DFT results

| crystal | symmetry | system | theory | remark | result | measured |
|---|---|---|---|---|---|---|
| orthorhombic Al3P2As | #44 | - | GFN1-xTB (tight binding) | - | V/N 21 Å3/atom | - |
| BaSn3O4 | - | 2D sheet, fixed PbSn3O4 cell | GGA-PBEsol | - | mean nearest-neighbour distance 2.180 angstrom; geometric thickness (center to center of the outermost atoms) 2.581 angstrom; average distance from the Ba site to its 4 nearest neighbors 2.477 angstrom | - |
| hexagonal ScIn2AlO6 | #187 | - | MACE-MPA-0+D3(BJ) (machine-learned potential) | - | K0 165 GPa | - |
| trigonal SiC | #156 | - | GFN1-xTB (tight binding) | doubtful: it relaxed to a cell whose proportions differ from the given one's by over 8% | V/N 12 Å3/atom | SiC (R3m): volume 10.33 Å³/atom (diffraction) |